Calculated properties

formula & space group & system & method & remark & result & expt. \\
\hline
Mn2CoSb & F-43m & (110) surface, 8.3 Å film & PBEsol & doubtful & net magnetic moment μ 1.00 μ_B/atom & - \\
tetragonal YbZn$_{11}$ & #141 & Au-on-Zn substitution (site 1 of 3), 1 of 22 replaced & MS1 & doubtful & near-Fermi-level density of states (DOS, window half-width ≈ 0.4 eV) 0.193 states/eV per atom & - \\
triclinic Cu$_{2}$HgIn$_{2}$S$_{5}$ & #1 & - & r2SCAN+D3(BJ)-ATM & - & calculated gap between the highest occupied and lowest unoccupied levels 0.021 eV & - \\
tetragonal NPuTe & #129 & neutral Pu monovacancy, 24-atom supercell & r2SCAN+D3(BJ) & - & near-Fermi-level density of states (DOS, window half-width ≈ 0.4 eV) 0.743 states/eV per atom; electron spin polarization in an energy window around E$_{F}$ 22.71 %; net spin magnetisation per cell 23.27 Bohr magnetons; maximum atom-resolved spin moment 3.392 Bohr magnetons & - \\
monoclinic BiS$_{2}$Sc & #15 & - & PET-OMat-S (machine-learned potential) & - & mean atomic volume 25.0 A^3/atom & - \\
NbW4 & C2/m & (110) surface, 12.7 Å film & r²SCAN & - & surface energy γ 3.70 J/m^2 & - \\
monoclinic AgB$_{2}$BaS$_{6}$Sr & #8 & - & HSE06 & - & near-Fermi-level density of states (DOS, window half-width ≈ 0.4 eV) 0.075 states/eV per atom & - \\
orthorhombic ordered InSe$_{0.75}$S$_{0.25}$ & #44 & As-on-Se substitution (site 1 of 3), 1 of 12 replaced & HSE06+D3(BJ) & - & ΔE$_{sub}$ 2.07 eV & - \\
monoclinic Au$_{3}$BaSi & #12 & neutral Au monovacancy (8-fold site), vs. pure elements, 30 atoms/cell & MACE-MPA-0 (machine-learned potential) & - & formation enthalpy 0.69 eV & - \\
Mg4Pt5Al & P4/mmm & neutral Mg-on-Pt antisite (site 1 of 3), 40-atom cell & LDA & - & near-Fermi-level density of states (DOS, window half-width ≈ 0.4 eV) 0.250 states/eV per atom & - \\
tetragonal AsAuZr$_{4}$ & #124 & (101) slab, d$_{slab}$ = 6.3 Å & PBEsol & - & near-Fermi-level density of states (DOS, window half-width ≈ 0.2 eV) 1.218 states/eV per atom & - \\
CsRbInBiI$_6$ & #216 & - & B3PW91 & doubtful: it includes the strain energy of another functional's geometry & excess enthalpy over a mechanical mixture of Fm$\bar{3}$m Cs$_{2}$InBiI$_{6}$ and Fm$\bar{3}$m Rb$_{2}$InBiI$_{6}$ -0.055 meV/atom & - \\
monoclinic O$_{4}$Sn$_{3}$ & #14 & Au-on-Sn substitution (3-fold site), 1 of 12 replaced & rVV10 & - & ΔE$_{sub}$ 4.26 eV & - \\
monoclinic Ba$_{2}$HfO$_{8}$Zr$_{2}$ & #12 & - & r²SCAN & - & enthalpy of formation -3.63 eV/atom & - \\
monoclinic Au$_{3}$Bi$_{2}$Sn$_{2}$ & #12 & - & PBEsol & - & near-Fermi-level density of states (DOS, window half-width ≈ 0.2 eV) 0.392 states/eV per atom & - \\
spinel N$_{4}$Sn$_{3}$ & #227 & - & r²SCAN & - & enthalpy of formation 0.08 eV/atom & - \\
rhombohedral CoRuSi$_{3}$V & #160 & - & r²SCAN & - & unit-cell edge length a 3.825 angstrom; unit cell dimension c 19.83 angstrom & - \\
CNb$_{2}$P MAX phase & - & neutral C monovacancy, 32-atom supercell & rev-vdW-DF2 & - & near-Fermi-level density of states (DOS, window half-width ≈ 0.4 eV) 0.328 states/eV per atom & - \\
Sc4Ga2CN & P-3m1 & neutral Sc vacancy (next to 3 C), 32-atom cell & optB88-vdW & - & near-Fermi-level density of states (DOS, window half-width ≈ 0.4 eV) 0.616 states/eV per atom & - \\
Be2Si2PAs3 & C2 & Sn substituting for As (site 2 of 2), 1 in 24 & r²SCAN & - & unit-cell edge length a 11.80 angstrom; unit-cell parameter b 5.290 angstrom; unit cell dimension c 5.303 angstrom; average nearest-neighbor distance at the 4-coordinate dopant site 2.471 angstrom; relative change in volume per atom 0.911 % & - \\
orthorhombic Ba$_{2}$O$_{5}$W & #62 & Ca-on-Ba substitution (site 1 of 2), 1 of 8 replaced & HSE06 & - & calculated largest energy gap near the Fermi level 4.168 eV; calculated gap between the highest occupied and lowest unoccupied levels 4.168 eV & undoped Ba2O5W (Pnma): band gap 3.9 eV (powder, UV-vis diffuse reflectance) \\
monoclinic CuHg$_{2}$Mg$_{15}$Rh$_{3}$ & #12 & - & PET-OMAD-S (machine-learned potential) & - & Voigt–Reuss–Hill shear modulus 24.31 GPa; E$_{VRH}$ 63.59 GPa; highest zone-center phonon frequency of the computed cell 321.5 cm^-1; excess enthalpy over a mechanical mixture of P4/mmm Mg$_{5}$RhCu and P4/mmm Mg$_{5}$RhHg 0.919 meV/atom; VRH Poisson's ratio 0.308; longitudinal sound velocity v$_{l}$ (polycrystalline) 4.356 km/s & - \\
hexagonal Cu$_{5}$In & #189 & (10$\bar{1}$0) slab, d$_{slab}$ = 7.9 Å & SG4 & - & work function φ 4.42 eV & - \\
Cd6SSe2Te3 & Pmm2 & - & GW (G0W0 from r2SCAN) & - & calculated largest energy gap near the Fermi level 1.304 eV; calculated gap between the highest occupied and lowest unoccupied levels 1.304 eV & - \\
tetragonal Hf$_{3}$Ir$_{2}$Mn & #123 & - & HSE06 & - & near-Fermi-level density of states (DOS, window half-width ≈ 0.4 eV) 0.328 states/eV per atom & - \\
orthorhombic STeW & #51 & 2D sheet, 3L & HSE12 & - & calculated E$_{g}$^dir 1.776 eV & - \\
cubic Co$_{7}$Ge$_{6}$Hf$_{4}$ & #229 & Zr-on-Hf substitution, 1 of 8 replaced & vdW-DF-cx & - & near-Fermi-level density of states (DOS, window half-width ≈ 0.4 eV) 0.529 states/eV per atom & - \\
rhombohedral Ag$_{2}$AuGaLa$_{4}$ & #166 & (11$\bar{2}$0) slab, d$_{slab}$ = 7.9 Å & MVS & - & near-Fermi-level density of states (DOS, window half-width ≈ 0.2 eV) 1.029 states/eV per atom & - \\
Zn2WO4 & C2/c & (001) surface, 6.5 Å film & PBEsol & doubtful: the cells may differ in a second way, such as a distortion that only some of them made, so their differences needn't come from the stated change & ionisation energy 5.17 eV & - \\
VTeI & P21/m & sheet, 1 layer & HSEsol & - & net magnetic moment μ 0.67 μ_B/atom & - \\
MgSc3Ir2 & P4/mmm & (110) surface, 4.4 Å film & HSE06 & - & work function φ 3.50 eV & - \\
cubic BaBi$_{3}$ & #221 & Si-on-Bi substitution, 1 of 24 replaced & MACE-MPA-0 (machine-learned potential) & doubtful: the cell's symmetry or starting geometry may have kept it from a lower structure & ΔE$_{sub}$ 1.42 eV & - \\